| crystal | space group | system | theory | computed width of the largest electronic gap close to E_F [eV] | computed energy gap between occupied and unoccupied states [eV] | observed |
|---|---|---|---|---|---|---|
| Ga4InP3As2 | I-4m2 | Se incorporated on the As sublattice, 1 out of 6 | HSE06 | 1.515 | 0.000 | - |
| tungsten molybdenum selenide (WMoSe4) | P-6m2 | - | HISS | 1.458 | 1.458 | Mo0.5W0.5Se2 (monolayer, P63/mmc): optical gap 1.65 eV (monolayer, 12 K, photoluminescence) |
| thallium trichlorostannate (TlSnCl3) | P-1 | - | r2SCAN+rVV10 | 2.972 | 2.972 | - |
| thallium(I) periodate (TlIO4) | I41/a | neutral Tl monovacancy, 24-atom supercell | HSE06 | 3.143 | 0.000 | - |